DFT results

According to DFT-r2SCAN, Cl2ILi2Tl [I-42m, No. 121] has a hole eff. mass (directional harmonic avg.) of 1.191 m_e.

At the DFT-r2SCAN level, diindium trioxide [C2/m, No. 12] shows an electron band mass of 0.16 m_e. Experiment gives In2O3 (cubic, Ia-3) an electron mass of 0.3 m_e.

At the DFT-r2SCAN level, AlBGa3Sb5 [R3m, No. 160] ((0001)-plane biaxial strain: +3%) shows a V/N of 28.1 Å³ per atom.

According to DFT-PBEsol, SrTaNO2 [Pmc21] (-2% uniaxial strain along [010]) has an electron band mass of 0.54 m_e.

According to DFT-HSE06, Cu2Ga2S3Te [C2, No. 5] has a V/N of 20.9 Å³ per atom.

According to DFT-r2SCAN, potassium metaniobate [Pm-3m, No. 221] (+0.5% strain applied along the [001] axis) has a V/N of 12.8 Å³ per atom. Measurements on unstrained KNbO3 (P4mm) find a volume of 12.98 Å³/atom (diffraction).

At the SevenNet-l3i5 (machine-learned potential) level, Al4CoPt2Rh [Cmmm, No. 65] shows a bulk modulus K of 177 GPa.

According to DFT (LDA), AsMnW [P4/nmm, No. 129] (remark: not the ground state) has a density of states within about 0.2 eV of the Fermi energy of 0.841 states/eV per atom, a spin polarisation near the Fermi level of -6.16 %, a largest single-site spin moment (m_max) of 2.477 Bohr magnetons, a magnetocrystalline anisotropy energy E_MCA (positive favors an easy axis) of -0.510 meV/atom, an E_MCA/V (easy axis positive) of -5.391 MJ/m³ and an orbital moment of the most magnetic element of 0.090 Bohr magnetons.

At the DFT (LDA) level, Zr2TiSn2Se10 [P3m1] (-2.4% uniaxial strain along [1-100], other dimensions held) shows a computed energy gap of 0.00 eV.

According to DFT-PBEsol, MgGeO3 [R3] (-1.2% biaxial strain in the (0001) plane) has a V/N of 9.4 Å³ per atom. Experimentally, unstrained MgGeO3 (C2/c) has a volume of 10.88 Å³/atom (293 K, diffraction).

At the HSE06@PBE level, Cd3S2Se2Zn [P3m1, No. 156] shows a computed Eg^dir of 1.521 eV.

According to r2SCAN+D3(BJ), Mo3NbSSe7 [Pm, No. 6] has a mean distance d_avg of the 6 nearest atoms from the Nb site of 2.546 angstrom.